DFT results

Experimentally, GeMgO3 (Pbca) has an optical gap of 5.68 eV (polycrystal, 295 K, diffuse reflectance). With r²SCAN, we obtain for GeMgO₃ [P4mm, No. 99] a theoretical minimum direct energy gap of 3.035 eV.
Calculations on AlAs₄Ga₅P₂ [R3, No. 146] with GGA-PBE yield a theoretical minimum direct energy gap of 0.932 eV.
Calculations on HfWO5 [Pm] (+1.5% biaxial strain in the (100) plane) with GGA-PBE yield a theoretical minimum direct energy gap of 0.459 eV.
With rev-vdW-DF2, we obtain for ordered Sc₀.₅Al₀.₅N [P3m1, No. 156] (+0.75% strain applied along the [0001] axis) a theoretical minimum direct energy gap of 3.095 eV.
Experiment gives Al0.5In0.5P (alloy, F-43m) a smallest direct gap of 2.69 eV (film, 5 K). With GW (G₀W₀@PBE), we obtain for InAlP2 [P-4m2] (+2.4% uniaxial strain along [001], other dimensions held) a theoretical minimum direct energy gap of 2.294 eV.
Calculations on zinc gallium aluminum oxide (Zn₂GaAl₃O₈) [Cm, No. 8] (biaxially strained by -1.5% in the (010) plane) with PBE+D4 yield a theoretical minimum direct energy gap of 2.547 eV.
As measured, ZnS (zinc-blende, F-43m) has a band gap of 3.67 eV (298 K, direct, optical absorption). Calculations on ZnS [R3m] with vdW-DF-cx yield a theoretical minimum direct energy gap of 2.369 eV.
With r²SCAN+D3(BJ), we obtain for AlB₂N₃ [P3̄m1, No. 164] a theoretical minimum direct energy gap of 1.115 eV.
As measured, HgTe (F-43m) has a band gap of 0.0 eV (300 K). Calculations on cinnabar HgTe with GW (G₀W₀@PBE) yield a theoretical minimum direct energy gap of 1.262 eV.
With PBEsol0, we obtain for ordered Ge₀.₂₅Si₀.₇₅ [P3m1, No. 156] (biaxially strained by +2% in the (101̄0) plane) a theoretical minimum direct energy gap of 2.037 eV.
With HSE, we obtain for ordered In₀.₂Al₀.₈Sb [R3m, No. 160] a theoretical minimum direct energy gap of 1.593 eV.
Calculations on Al₂As₂GaP [I4̄m2, No. 119] (biaxially strained by +2% in the (001) plane) with GGA-PBE yield a theoretical minimum direct energy gap of 1.090 eV.